First-principles data

* MoWS2Se2 in #187: DFT (PBE) theoretical lowest direct bandgap 1.146 eV; vs experiment: MoWS2Se2 (alloy, P63/mmc): optical gap 1.74 eV (nanostructure, UV-Vis absorbance)
* GeSiO4 in #65, uniaxially strained by -1.6% along [100]: PBE+D3 direction-averaged hole mass mh (harmonic mean) 1.340 m_0, energy relative to the unstrained structure 3.395 meV/atom, σ (uniaxial, tension positive) -7.822 GPa
* VCl2 in #12, +2.25% biaxial strain parallel to (001): optB88-vdW maximum local spin moment 2.561 Bohr magnetons
* 4H-Ge in P63/mmc, +2.25% biaxial strain in the (0001) plane: PBE+rVV10L (remark: doubtful) energy relative to the unstrained structure 10.23 meV/atom
* AgInH2O2 in #38: rev-vdW-DF2 volume per atom 12 Å3/atom
* t-LaNbO4, +3% biaxial strain parallel to (001): MACE-MPA-0 (machine-learned potential) volume per atom 15 Å3/atom; vs experiment: unstrained LaNbO4 (C2/c): volume 13.95 Å³/atom (diffraction)
* Hf5Al2C3 in #166, -2.4% biaxial strain parallel to (0001): DFT (PBEsol) theoretical bandgap energy 0.0 eV
* Al2O3 in #160: DFT (PBEsol) direction-averaged hole mass mh (harmonic mean) 0.766 m_0